| formula | space group | theory | volume [Å³/atom] | experiment |
|---|---|---|---|---|
| Sr4N2ClI | R-3m | PET-OMat-S (machine-learned potential) | 25.5 | - |
| trigonal AgAlS2 | P3m1 | GGA-PBEsol | 17.9 | volume = 18.14 Å³/atom (diffraction) |